Calculated properties

| compound | symmetry | case | theory | remark | ionization potential [eV] | measured |
|---|---|---|---|---|---|---|
| MgO | No. 216 | (110)-oriented surface, 6.5-Å-thick slab | HSE06@PBE | - | 6.9 | MgO (Fm-3m): ionisation energy 6.7 eV (MIES) |
| GeSb2Se2Te2 | - | neutral Te vacancy (3-fold site) in a sheet, 28-atom cell | r2SCAN | doubtful | 4.8 | - |
| GeSb2Te4 | R3m | sheet, 1 layer | rev-vdW-DF2 | doubtful | 5.3 | - |
| 3R-WS₂ | - | sheet, 2 layers thick | HSE06@PBE | doubtful | 5.6 | WS2 (R3m): ionisation energy 5.74 eV (film, 1 layer) |
| PtSSe | - | sheet | PBEsol | doubtful | 5.6 | - |
| ordered Sc₀.₈Al₀.₂N | No. 139 | (110)-oriented surface, 8.8-Å-thick slab | PBE | - | 3.4 | - |
| ordered Sc₀.₅In₀.₅N | No. 141 | (001)-oriented surface, 6.8-Å-thick slab | PBEsol | - | 3.9 | - |
| GeSc₂Te₄ | No. 119 | (100)-oriented surface, 8.7-Å-thick slab | PBEsol | - | 4.7 | - |